Computed values

Calculations on orthorhombic LaLuAl2O6 (space group Imm2) ((100) plane strained biaxially by -0.5%) with MACE-MPA-0 (machine-learned potential) yield an atomic volume of 10.6 Å^3/atom.

Calculations on α-CsPbI3 (space group Pm-3m) with DFT-PBE yield an atomic volume of 52.6 Å^3/atom. When CsPbI3 (Pnma) is measured, the volume is 44.39 Å³/atom (293 K, diffraction).

Calculations on InAlPSb (space group Pmm2) with PET-OMAD-S (machine-learned potential) yield an atomic volume of 26.9 Å^3/atom.

With PBE+D3(BJ), we obtain for rhombohedral BiSbTe3 (space group R3m) (50% unlike-species pairs, R3m ordering) an atomic volume of 32.5 Å^3/atom.

With DFT-PBEsol, we obtain for orthorhombic BaCuF4 (space group Cmc21) (-2% axial strain in the [001] direction) an atomic volume of 13.9 Å^3/atom. In experiments on unstrained BaCuF4 (Cmc21), the volume is 14.46 Å³/atom (diffraction).

Calculations on trigonal Al2ScN3 (space group P3m1) (+1.5% axial strain in the [1-100] direction) with DFT-PBEsol yield an atomic volume of 11.7 Å^3/atom.

Calculations on NbSi7C8 (space group P3m1) with DFT-PBEsol yield an atomic volume of 10.8 Å^3/atom.

Calculations on trigonal BaSr2Ti3O9 (space group P-3m1) with MACE-MPA-0+D3(BJ) (machine-learned potential) yield an atomic volume of 12.3 Å^3/atom.

With DFT-PBEsol, we obtain for monoclinic CSnO4 (space group C2) an atomic volume of 10.8 Å^3/atom.

Calculations on cubic Ce3Sn (space group Pm-3m) with PET-OMat-S (machine-learned potential) yield an atomic volume of 27.6 Å^3/atom. When it is measured, the volume is 29.90 Å³/atom (diffraction).

With SevenNet-0 (machine-learned potential), we obtain for rhombohedral SiGe (space group R3m) an atomic volume of 22.0 Å^3/atom.

With DFT-PBE, we obtain for Fe14CoNi (space group Cmmm) (-0.5% biaxial strain in the (001) plane) an atomic volume of 11.5 Å^3/atom.

Calculations on tetragonal NbZrCN (space group P4/mmm) (-1.5% axial strain in the [100] direction) with MACE-MPA-0 (machine-learned potential) yield an atomic volume of 11.7 Å^3/atom.

With DFT-PBE, we obtain for bcc rubidium an atomic volume of 91.0 Å^3/atom. Measurements on it find a volume of 88.37 Å³/atom (77 K, diffraction).

With DFT-PBEsol, we obtain for orthorhombic copper germanium selenide ((001) plane strained biaxially by -0.5%) an atomic volume of 21.0 Å^3/atom. Measurements on unstrained Cu2GeSe3 (Cc) find a volume of 21.48 Å³/atom (293 K, diffraction).

Calculations on monoclinic ScTaCl8 (space group P2) ((001) plane strained biaxially by +1%) with optB88-vdW yield an atomic volume of 26.4 Å^3/atom.

Calculations on hexagonal magnesium germanium nitride (space group P-6m2) with DFT-PBE yield an atomic volume of 11.3 Å^3/atom.

Calculations on orthorhombic W2MoO9 (space group Cmmm) with DFT-PBE yield an atomic volume of 15.3 Å^3/atom.

Calculations on TaTiRu3Co3 (space group P4mm) with PET-OMat-S (machine-learned potential) yield an atomic volume of 13.2 Å^3/atom.

With DFT-PBE, we obtain for rhombohedral Cs2LiGaCl6 (space group R-3m) an atomic volume of 28.5 Å^3/atom.

With DFT-PBEsol, we obtain for CaC2 (space group I4/mmm) an atomic volume of 15.4 Å^3/atom. As measured, CaC2 (P-1) has a volume of 16.32 Å³/atom (diffraction).

Calculations on monoclinic YAl3O6 (space group Pm) with DFT-PBE yield an atomic volume of 11.2 Å^3/atom.

With MACE-MPA-0 (machine-learned potential), we obtain for trigonal MgZn2O3 (space group P3m1) an atomic volume of 12.4 Å^3/atom.

Calculations on w-boron nitride with DFT-PBEsol yield an atomic volume of 5.9 Å^3/atom. In the lab, BN (F-43m) shows a volume of 5.91 Å³/atom (diffraction).